BaInP (P3m1) was studied in GGA-PBEsol, where its elastic stiffness constant C33 equals 49.88 GPa, its elastic stiffness constant C44 equals 29.69 GPa, its Poisson's ratio ν_H in the Hill approximation equals 0.257, its polycrystalline longitudinal sound velocity equals 3.590 km/s, its transverse wave speed c_T in a polycrystalline solid equals 2.054 km/s and its elastic-constant Debye temperature T_D equals 218.4 K.

AgAlSe2 (P-4m2) (under biaxial strain of +1.2% in the (001) plane) was studied in LDA, where its cell volume per atom equals 24 Å^3/atom. As measured, unstrained AgAlSe2 (I-42d) has a volume of 23.83 Å³/atom (diffraction).